DFT results

| Compound | Symmetry | System | Method | Result | measured |
|---|---|---|---|---|---|
| rock salt yttrium nitride | No. 225 | - | BLYP | a-axis lattice constant 4.955 Å | a = 4.877 Å (NaCl type, 296 K) |
| β-lithium gallate | - | - | HSEsol | formation enthalpy -2.17 eV/atom | - |
| α-BaZn2As2 | Pnma | - | DFT (PBE) | a-axis lattice constant 10.118 Å; cell length b 4.289 Å; c lattice constant 10.957 Å | a = 10.01, b = 4.246, c = 10.91 Å (diffraction, on the paper's own axes) |
| In(OH)3 | R-3 | on the r2SCAN structure | QSGW | calculated band gap E<sub>g</sub> 7.17 eV | In(OH)3 (Im-3): band gap = 5.17 eV |